Computed values

At the PBEsol level, Zn2HgS3 (Imm2, no. 44) shows a mean atomic volume of 21.0 Å3/atom.
In experiments on Ca3SiO5 (Cm), the volume is 13.36 Å³/atom (diffraction). At the rigid-ion Morse (force field) level, Ca3SiO5 (P-43m, no. 215) shows a mean atomic volume of 14.0 Å3/atom.